First-principles data

LDA run on CoNiCu2 [P4mm] finished: ΔE_f = 0.0 eV atom⁻¹
PBE run on Ru6PdNiSi4 [Pm] finished: minimum first-shell distance around Ni = 2.489 angstrom, distance from nickel to the furthest atom in its first coordination sphere = 2.898 angstrom
GW (G0W0 from LDA) run on SnPBr [#156] finished: theoretical band gap = 1.3 eV
PBE+D3(BJ) run on Ge₃C [#156] (remark: without LO-TO splitting) finished: highest-frequency Γ mode without LO–TO splitting = 637 1/cm
HSE06 run on MoSe₂, free-standing 2D crystal finished: E_vac − E_CBM = 3.6 eV
PBE run on AlBN₂ [#156] finished: hole conductivity effective mass (directional harmonic mean) = 0.832 m_e
vdW-DF2 run on ordered WS₁.₇₅Te₀.₂₅ [#8], uniaxial strain ε = -1.6% along [100] finished: hole conductivity effective mass (directional harmonic mean) = 0.790 m_e
LDA run on ordered Ba₀.₅Sr₀.₅HfO₃ [#123], using the BaSrTi₂O₆ cell parameters finished: theoretical band gap = 3.7 eV
PBE run on Ta₆ZrC₇ [#166], uniaxial strain ε = +2% along [0001] finished: DOS within ~0.4 eV of E_F = 0.297 states/eV per atom
PET-OMat-S (machine-learned potential) run on CrN [P-6m2] finished: V/N = 8 A^3/atom [observed: CrN (Fm-3m): volume = 8.92 Å³/atom (diffraction)]
PBEsol run on HgBaSe₂ [#166] finished: ρ = 4.818 g cm⁻³, average nearest-neighbor distance = 2.628 angstrom, lattice constant a = 5.069 angstrom, c-axis length = 23.04 angstrom, average Se-site bond length (first coordination sphere) = 2.419 angstrom
PET-MAD-S 1.6 (machine-learned potential) run on Mo₂W [#164], -1% (0001) biaxial strain finished: strain-induced change in total energy = 3.695 meV per atom, mean in-plane stress σ_∥ (positive = tensile) = -3.725 GPa